Q: What does vdW-DF-cx give for tetradymite (Bi2Te2S) [R-3m]?
A: The theoretical band gap is 0.32 eV.
As measured, it has a band gap of 0.22 eV (polycrystal, from the Seebeck coefficient against temperature).

Q: What does PBEsol0 give for In2GaP3 [I-4m2, No. 119] (under an applied pressure of 4 GPa)?
A: The theoretical band gap is 2.46 eV.

Q: What does HSEsol give for CdAlSiN3 [P21, No. 4] ((100) plane strained biaxially by +1.5%)?
A: The theoretical band gap is 3.29 eV.

Q: What does DFT-HSE06 give for K2CaZn2Te4 [C2/m, No. 12]?
A: The theoretical band gap is 2.14 eV.